Computed values

Ag1 Dy1 Se2 in I4$_1$md by r²SCAN (remark: 4f levels left out) => P$_s$ 10.5 μC cm⁻², upper bound on the polarization switching barrier 2.8 meV/atom, polar well depth ΔE per atom (upper bound) 2.8 meV/atom, ideal polarisation reversal field (upper limit) 2.7 MV/cm, excess energy of the non-polar reference phase over the polar crystal 2.8 meV/atom
CaIn2SnO6 in R3 by r²SCAN => k²_max (thickness-shear mode) 1.2 %, largest thin-film piezoelectric coefficient e$_{31}$,f 0.44 C m⁻², maximum piezoelectric energy-harvesting figure of merit (FOM) 2.0 GPa
Ti$_3$GaC$_2$ MAX phase by r²SCAN => a-axis thermal pressure coefficient at 300 K 3.6 MPa/K, ∂P$_b$/∂T at constant strain at 300 K 3.6 MPa/K, thermal pressure coefficient along the c axis at 300 K 3.3 MPa/K
PrMgPt in P-62m by r²SCAN => r.m.s. amplitude of thermal vibration of Pr along the c-axis at T = 298 K 0.097 angstrom, root mean square atomic displacement (Pr, ⊥ c, 298 K) 0.098 angstrom, r.m.s. amplitude of thermal vibration of Mg along the c-axis at T = 298 K 0.104 angstrom, root mean square atomic displacement (Mg, ⊥ c, 298 K) 0.105 angstrom, r.m.s. amplitude of thermal vibration of Pt along the c-axis at T = 298 K 0.093 angstrom, root mean square atomic displacement (Pt, ⊥ c, 298 K) 0.106 angstrom
Ge2 Li1 N3 in Cmc2$_1$, electron carriers by r2SCAN with spin–orbit coupling => absolute Seebeck coefficient S(T = 300 K) at doping level N = 1e+18 cm⁻³ -345 μV/K, absolute Seebeck coefficient S(T = 300 K) at doping level N = 1e+19 cm⁻³ -161 μV/K, absolute Seebeck coefficient S(T = 300 K) at doping level N = 1e+20 cm⁻³ -45 μV/K
Sr2NCl in R-3m, holes by r2SCAN with spin–orbit coupling (remark: The holes are so heavy that they may hop rather than move in bands, which the calculation assumes) => peak thermoelectric power factor per relaxation time at 300 K 15 ×10¹⁰ W/(m K² s), peak thermoelectric power factor per relaxation time at 600 K 22 ×10¹⁰ W/(m K² s), peak thermoelectric power factor per relaxation time at 900 K 24 ×10¹⁰ W/(m K² s)
F6 Fe1 V1 in R-3, T = 300 K by r2SCAN+U => 50% thermal conductivity accumulation frequency at 100 nm grain size 94 cm^-1, 90% thermal conductivity accumulation frequency at 100 nm grain size 308 cm^-1
β-NiUO$_4$, T = 600 K by r2SCAN+U => cubic anharmonic force as a percentage of the harmonic force at classical thermal displacements 19, four-phonon percentage of the total scattering rate of heat-carrying phonons 13, coherences' conductivity κ$_C$ as a percentage of total lattice thermal conductivity 17
Ba3GeO in Pnma, electrons by r2SCAN with spin–orbit coupling (remark: The undoped crystal's own electrons and holes change the coefficient by 10 μV/K or more up to 10¹⁸ per cm³ at 600 K and up to 10¹⁹ at 900 K, and the second set's often at heavier doping and lower temperature too. Those values hang on the gap, and on giving electrons and holes the same relaxation time. r2SCAN usually makes a gap too narrow. HSE06 gives these bands a gap of 0.57 eV) => absolute Seebeck coefficient S(T = 300 K) at doping level N = 1e+18 cm⁻³ -409 μV/K, absolute Seebeck coefficient S(T = 300 K) at doping level N = 1e+19 cm⁻³ -220 μV/K, absolute Seebeck coefficient S(T = 300 K) at doping level N = 1e+20 cm⁻³ -86 μV/K, absolute Seebeck coefficient S(T = 300 K) at doping level N = 1e+21 cm⁻³ -40 μV/K
Cu3 In3 O8 in P2$_1$/c by r²SCAN => Cu RMS displacement per axis at 0 K 0.039 angstrom, In RMS displacement per axis at 0 K 0.033 angstrom, O RMS displacement per axis at 0 K 0.054 angstrom
Sc4Ti3O12 in P1 by r²SCAN (remark: signs depend on the cell's orientation) => second-harmonic generation coefficient d11 6.61 pm/V, second-harmonic generation coefficient d12 2.50 pm/V, second-harmonic generation coefficient d13 1.99 pm/V, second-harmonic generation coefficient d16 -1.68 pm/V, second-harmonic generation coefficient d31 0.97 pm/V, second-harmonic generation coefficient d33 -0.50 pm/V
skutterudite rhodium triarsenide by r²SCAN => formation energy per atom -0.49 eV per atom
ordered Mg$_{0.25}$Cd$_{0.25}$Zn$_{0.5}$O in I-42m by r2SCAN with spin–orbit coupling => n$_i$ at 900 K 2.2e+16 per cm³
fcc aluminum, T = 300 K by r²SCAN => cubic anharmonic force as a percentage of the harmonic force at classical thermal displacements 19, four-phonon percentage of the total scattering rate of heat-carrying phonons 20, coherences' conductivity κ$_C$ as a percentage of total lattice thermal conductivity 0.00
As2 Gd5 I1 O10 in C2/m by r²SCAN => highest phonon frequency ω$_{max}$ 790 cm^-1, highest LO phonon frequency at Γ 790 cm^-1, centroid of the phonon DOS 288 cm^-1, Debye temperature from the mean phonon frequency 553 K, widest phononic band gap 54 cm^-1, phonon zero-point energy E$_{ZP}$ 53.6 meV/atom
ordered Hg$_{0.5}$Cd$_{0.5}$S in P3m1 by r2SCAN with spin–orbit coupling (remark: The undoped crystal's own electrons and holes change the coefficient by 10 μV/K or more up to 10¹⁸ per cm³ at 600 K and up to 10¹⁹ at 900 K, and the second set's often at heavier doping and lower temperature too. Those values, of which some even have their sign reversed, hang on the gap, and on giving electrons and holes the same relaxation time. r2SCAN usually makes a gap too narrow. HSE06 gives these bands a gap of 1.17 eV) => undoped Seebeck coefficient at 600 K -398 μV/K, undoped Seebeck coefficient at 900 K -258 μV/K
Ca3 F2 Sn1 in Cmcm by r2SCAN with spin–orbit coupling (remark: The undoped crystal's own electrons and holes change the coefficient by 10 μV/K or more up to 10¹⁸ per cm³ at 900 K, and the second set's often at heavier doping and lower temperature too. Those values hang on the gap, and on giving electrons and holes the same relaxation time. r2SCAN usually makes a gap too narrow. HSE06 gives these bands a gap of 1.39 eV) => undoped conductivity σ divided by scattering time τ at 600 K 9.1e-05 ×10¹⁸ per Ω m s, undoped conductivity σ divided by scattering time τ at 900 K 0.0082 ×10¹⁸ per Ω m s
Bi2 In1 Mn1 O6 in P1 by r2SCAN+U and HSE06 (remark: signs depend on the cell's orientation) => piezoelectric constant d11 7.6 pC/N, piezoelectric constant d12 -23.8 pC/N, piezoelectric constant d13 -5.1 pC/N, piezoelectric constant d14 -7.2 pC/N, piezoelectric constant d15 -14.4 pC/N, piezoelectric constant d16 32.2 pC/N
Ag1 Ge1 La3 S7 in P6$_3$, T = 600 K by r²SCAN => lattice heat conductivity 1.1 W/mK, lattice thermal conductivity without isotope scattering 1.1 W/mK, lattice thermal conductivity κ$_L$ for 100 nm grains 0.96 W/mK, lattice contribution to the thermal diffusivity 0.65 mm²/s, volumetric heat capacity at constant volume 1.73 MJ/(m³ K), C$_v$-weighted anharmonic phonon linewidth as % of frequency 4.2
O5 Ta1 V1 in P2$_1$/c by r²SCAN => mass-specific isochoric heat capacity at 298 K 0.414 J/(g K)
Cd1 O6 Sr2 U1 in P2$_1$/c by r²SCAN => Sr RMS displacement per axis at 298 K 0.092 angstrom, Cd RMS displacement per axis at 298 K 0.078 angstrom, U RMS displacement per axis at 298 K 0.064 angstrom, O RMS displacement per axis at 298 K 0.102 angstrom
molybdenum disulfide (MoS$_2$) in P-6m2 by HSE => ion-clamped dielectric constant 9.95, index of refraction 3.15, birefringence Δn 1.624, optical reflectivity at photon energies below E$_g$ 0.269, electronic polarizability α$_e$ 10.6 Å³ per formula unit [experiment: MoS2 (P63/mmc): electronic permittivity 6.2 (single crystal, along c, oscillator fit to polarized infrared reflectance); MoS2 (layered, uniaxial, P63/mmc): size of the birefringence 1.34 (at 1550 nm, optically negative, spectroscopic ellipsometry); MoS2 (molybdenite, P63/mmc): refractive index 4.7 (at 589.3 nm)]
beta-silver metavanadate in Cm by r²SCAN => percent change in lattice parameter a per 1% change in volume 0.69, per cent change in b-axis length for a unit-cell volume change of 1 per cent -0.02, axial strain ε$_c$ (%) at a volume strain of 1% 0.38
Ag1 Au1 Ga2 O4 in P-6m2, T = 600 K by r²SCAN => lattice heat conductivity 8.4 W/mK, lattice thermal conductivity without isotope scattering 8.4 W/mK, lattice thermal conductivity κ$_L$ for 100 nm grains 6.4 W/mK, lattice contribution to the thermal diffusivity 2.6 mm²/s, volumetric heat capacity at constant volume 3.24 MJ/(m³ K), C$_v$-weighted anharmonic phonon linewidth as % of frequency 3.5
Rb1 S2 Sm1 in R-3m, T = 600 K by r2SCAN+rVV10 => cubic anharmonic force as a percentage of the harmonic force at classical thermal displacements 29, four-phonon percentage of the total scattering rate of heat-carrying phonons 17, coherences' conductivity κ$_C$ as a percentage of total lattice thermal conductivity 6
Ir1 O6 Sc3 in R-3, T = 300 K by r²SCAN => median heat-carrier MFP 68 nm, median speed of heat-carrying phonons 3.2 km/s, median lifetime of heat-carrying phonons 21 ps
HgGa2Se2 in R-3m by HSE => ion-clamped dielectric constant 7.35, index of refraction 2.71, birefringence Δn 0.151, optical reflectivity at photon energies below E$_g$ 0.213, electronic polarizability α$_e$ 21.4 Å³ per formula unit
ordered Sr$_{0.75}$Ca$_{0.25}$HfO$_3$ in Pm by r²SCAN => formation energy per atom -3.65 eV per atom
B1 cerium nitride, T = 300 K by r²SCAN => median heat-carrier MFP 47 nm, median speed of heat-carrying phonons 2.7 km/s, median lifetime of heat-carrying phonons 16 ps
PbTa4O11 in R32, at 300 K by r²SCAN => median heat-carrier MFP 4.9 nm, median speed of heat-carrying phonons 2.4 km/s, median lifetime of heat-carrying phonons 2.2 ps
Ca2 In1 O6 Os1 in P2$_1$/c by r2SCAN and HSE06 => frequency of the highest polar LO mode 737 cm^-1
gadolinium oxyselenide (Gd$_2$O$_2$Se) in P-3m1, T = 600 K by r²SCAN => lattice contribution to the thermal conductivity parallel to a 6.8 W/mK, b-direction phonon thermal conductivity k$_{ph}$ 6.8 W/mK, lattice part of the thermal conductivity along c 4.6 W/mK